DFT results

formula & space group & method & volume [Å³/atom] & observed \\
\hline
hexagonal Pd2Si (palladium silicide) & P6_3/mmc & PET-OMat-S (machine-learned potential) & 14 & Pd2Si (P-62m): volume = 13.94 Å³/atom (diffraction) \\
monoclinic Al4 As5 Ga1 & Cm & GFN1-xTB (tight binding) & 22 & - \\